Computed values

- Rh$_{3}$Cu (space group I4/mmm, No. 139), on the lattice of IrRh3: optPBE-vdW DOS within ~0.2 eV of E$_{F}$ 1.326 states/eV per atom, ⟨v$_{F}$⟩ 2.883 10⁵ m/s
- Hg$_{2}$CdMgS$_{4}$ (space group I$\bar{4}$2m, No. 121): PET-OMAD-S (machine-learned potential) softest optical mode frequency at q = 0 (negative if unstable) 27.65 cm-1
- hexagonal boron nitride, +1.5% shear strain between [11-20] and [1-100]: rVV10 (remark: without LO-TO splitting) highest Γ-point phonon frequency 1331 cm-1; vs experiment: unstrained BN (hexagonal, AA' stacking, P63/mmc): highest zone-centre phonon 1367 cm⁻¹ (infrared spectroscopy)
- Ir2Cu3Al3 (space group P-62m): r2SCAN meta-GGA volume per atom 13.8 Å³/atom